crystal; space group; case; functional; remark; result; lab value
Cs2SnGeI6; Fm-3m, No. 225; 1 + 1 superlattice; LAK; doubtful: the gap is so narrow that the bands may be inverted; electron band mass 0.06 m₀; -
Mn4FeCoGe2; P-4m2, No. 115; 1 + 1 superlattice; PBEsol; doubtful; "DOS within ~0.4 eV of EF 0.699 states/eV per atom; max. atomic spin moment ms 2.494 μB"; -
Cs3RbK2As2; P3m1, No. 156; -; PET-OMAD-S (machine-learned potential); -; bulk modulus K 12 GPa; -
Ca2Rh2SiGeN2; P2_1/m, No. 11; 2 + 2 superlattice; LDA; -; calculated Eg 0.00 eV; -
NbAs2; C2/m, No. 12; -; TM; -; average volume per atom 17.7 Å³/atom; volume 18.01 Å³/atom (295 K, diffraction)
Mo4IrRhCo2; P4/mmm, No. 123; 1 + 1 superlattice; r2SCAN; -; average volume per atom 13.7 Å³/atom; -
Nb10CuAg; Cmmm, No. 65; 1 + 1 superlattice; LDA; doubtful: it includes the strain energy of another functional's geometry; E_form 0.11 eV per atom; -
Ce2AgAuGe2; P3m1, No. 156; 1 + 1 superlattice; PET-OMat-S (machine-learned potential); -; Debye temperature from elastic wave velocities 239.4 K; -